Calculated properties

According to PBEsol, Cs2HfBr5I in I4mm has a bulk modulus of 11 GPa. At the HISS level, InAg8Te6 in P1 (intermediate pair configuration) shows a density of states within about 0.4 eV of the Fermi level of 0.244 states/eV per atom. According to r2SCAN, the (10-11) surface of PtAg in R-3m (4.8 Å film) has a density of states within about 0.2 eV of the Fermi level of 0.909 states/eV per atom. At the PBEsol level, Ag2HgGeSe4 (100) in I-42m (14.7 Å thick film) shows a surface energy of 0.4 J/m2. According to PBEsol+DMFT, a neutral H interstitial (H_i) in Cr3As in Pm-3n (supercell size: 32 atoms) has a largest lasting moment of a d shell in the paramagnet of 0.256 μB and a largest instantaneous moment of a d shell of 1.974 μB. At the PBEsol level, CoPtGe4 (11-20) in R-3m (6.1 Å thick film) shows a work function of 4.7 eV. According to r2SCAN+D3(BJ), a Sc dopant on a Mo site (Sc_Mo) (site 2 of 2) in TaMo3Se8 in Imm2 (sublattice concentration 1/6) has a lattice constant a of 3.397 Å, a lattice constant b of 25.60 Å, a lattice constant c of 5.889 Å, a mean distance from the doped site to its 6 nearest neighbours of 2.622 Å and a change in volume per atom of 2.540 %. According to GFN1-xTB (tight binding), SnSi2N4 in Pm has a volume of 12 Å³/atom. According to r2SCAN, Nb3W (0001) in R-3m (5.6 Å thick film) (remark: doubtful) has a density of states within about 0.2 eV of the Fermi level of 0.923 states/eV per atom. At the PBEsol+DMFT level, Mo3Co in Pm-3n shows a largest lasting moment of a d shell in the paramagnet of 0.567 μB, a largest instantaneous moment of a d shell of 1.768 μB and a mass enhancement of the quasiparticles of 1.459. According to PET-OMat-S (machine-learned potential), AlBAs2 (100) in P-4m2 (9.1 Å thick film) has a surface energy of 0.7 J/m2. At the LAK level, the (100) surface of ZrSe2 in Pca21 (13.3 Å film) shows an electron affinity of 3.2 eV. As measured, ZrSe2 (P-3m1) has an electron affinity of 5.02 eV ((001) face, photoemission threshold minus known band gap).